DFT results

AgHSe in Cc was studied in B3PW91, where its theoretical minimum vertical band gap equals 1.887 eV and its median photon energy hν for optical transitions equals 5.818 eV.
Within PBE0@PBE, hexagonal Ge2Bi2Te5 in P-3m1 (-2.4% biaxial strain in the (0001) plane) is found to have a theoretical minimum vertical band gap of 1.587 eV.
Within LDA, Nb12WO33 in C2 (+0.5% biaxial strain in the (100) plane) is found to have a theoretical minimum vertical band gap of 2.079 eV.
Within r2SCAN0, Cs2TlCl5 in I4mm (uniaxially strained by +1.5% along [110], zero transverse strain) is found to have a theoretical minimum vertical band gap of 4.644 eV, a total energy per atom referenced to zero strain of 0.159 meV/atom and a uniaxial tensile stress (negative in compression) of 0.225 GPa.
CaSbAsO6 in P-31m (cell parameters taken from SrSbAsO6) was studied in r2SCANh, where its theoretical minimum vertical band gap equals 4.283 eV.
PbGe2SeTe2 in Cm was studied in HSE06@PBE, where its theoretical minimum vertical band gap equals 0.909 eV.
Within WC, LuBiC3N6 in R3 (+2% biaxial strain in the (0001) plane, other dimensions held) is found to have a theoretical minimum vertical band gap of 2.955 eV.
Within HSE06, Ba2Sr2Se3Te in I4/mmm (pressure: 2 GPa) is found to have a theoretical minimum vertical band gap of 2.541 eV and a hole effective mass (harmonic mean over directions) of 0.410 m0.
A sheet of InTe (on the lattice of InSe) was studied in r2SCAN+D3(BJ), where its theoretical minimum vertical band gap equals 2.328 eV.
Within rev-vdW-DF2, Ga4Al4TeSe7 in P3m1 is found to have a theoretical minimum vertical band gap of 0.819 eV.
SnO2 in P21 was studied in PBEsol, where its theoretical minimum vertical band gap equals 2.108 eV. In experiments on SnO2 (rutile, P42/mnm), the band gap is 3.5 eV.
ZrPtS4 in P2/m (+1% uniaxial deformation along [001]) was studied in HSE06+D3, where its theoretical minimum vertical band gap equals 1.885 eV, its hole effective mass (harmonic mean over directions) equals 0.587 m0, its total energy per atom referenced to zero strain equals 0.522 meV/atom and its uniaxial tensile stress (negative in compression) equals 0.875 GPa.
Within HSE06, La4HfZrO10 in Amm2 is found to have a theoretical minimum vertical band gap of 5.135 eV and a median photon energy hν for optical transitions of 10.23 eV.
Within SCAN0, Hf3ZrS8 in R-3m (+2.4% uniaxial deformation along [1-100]) is found to have a theoretical minimum vertical band gap of 2.727 eV.
Within HSE06, CaSn2Se3 in Immm is found to have a theoretical minimum vertical band gap of 1.077 eV.
Within v2-sregTM, SO3 in P21/c (+2% uniaxial strain along [001], other dimensions held) is found to have a theoretical minimum vertical band gap of 5.824 eV.
Within HSE06, RbCuSe in P63/mmc is found to have a theoretical minimum vertical band gap of 1.351 eV.
rock-salt CdS in Fm-3m was studied in PBEsol (remark: doubtful: the gap is so narrow that the bands may be crossed or inverted), where its theoretical minimum vertical band gap equals 1.871 eV. In experiments on CdS (hexagonal, P63mc), the band gap is 2.42 eV.
Si2PN3 in P21 was studied in HSE06, where its theoretical minimum vertical band gap equals 3.515 eV and its median photon energy hν for optical transitions equals 7.660 eV.
Ga2IBr in C2/m ((001)-plane biaxial strain: -2.4%) was studied in HSE06+D3, where its theoretical minimum vertical band gap equals 1.577 eV, its total energy per atom referenced to zero strain equals 7.553 meV/atom and its avg. in-plane stress (+ = tension) equals -1.407 GPa.
Within v2-sregTM, Sc3AsS3 in Cm is found to have a theoretical minimum vertical band gap of 2.129 eV.
CS2 in Cmce ((010)-plane biaxial strain: +3%) was studied in rVV10, where its theoretical minimum vertical band gap equals 2.813 eV.
Al7As5Sb2 in R3m was studied in HSE06, where its theoretical minimum vertical band gap equals 1.352 eV.
Within M08-SO, C2H3AuClN in P21/m (at 1.5 GPa) is found to have a theoretical minimum vertical band gap of 6.752 eV.
delafossite ScCuO2 in R-3m ((0001)-plane biaxial strain: +4.5%) was studied in HSE06, where its theoretical minimum vertical band gap equals 3.669 eV, its total energy per atom referenced to zero strain equals 35.38 meV/atom and its avg. in-plane stress (+ = tension) equals 9.565 GPa. Experiment gives unstrained ScCuO2 (3-layer polytype, R-3m) an optical gap of 3.88 eV (powder, UV-vis absorption spectra).
Bi2O2Se in I4/mmm (-1.6% uniaxial deformation along [100]) was studied in HSE06, where its theoretical minimum vertical band gap equals 2.145 eV, its hole effective mass (harmonic mean over directions) equals 0.452 m0, its total energy per atom referenced to zero strain equals 2.097 meV/atom and its uniaxial tensile stress (negative in compression) equals -2.159 GPa. As measured, unstrained Bi2O2Se (I4/mmm) has a hole mass of 2.41 m_e (single crystal, longitudinal, ARPES).
Within HSE06+D3(BJ), C8H6BrN3O2 in P-1 ((001)-plane biaxial strain: -2.4%) is found to have a theoretical minimum vertical band gap of 4.063 eV.
Within r²SCAN, Al5GaN5As in P1 is found to have a theoretical minimum vertical band gap of 1.529 eV.
Mg8TiSi3Se16 in Pm was studied in evGW0@r2SCAN, where its theoretical minimum vertical band gap equals 3.629 eV.
La3NOS2 in C2/m was studied in TASK, where its theoretical minimum vertical band gap equals 2.989 eV.
Within PBEsol, SrZn5Se6 in C2/m is found to have a theoretical minimum vertical band gap of 1.001 eV.
BaLu2PdO5 in P4/mbm was studied in HSE06, where its theoretical minimum vertical band gap equals 4.022 eV and its median photon energy hν for optical transitions equals 9.846 eV.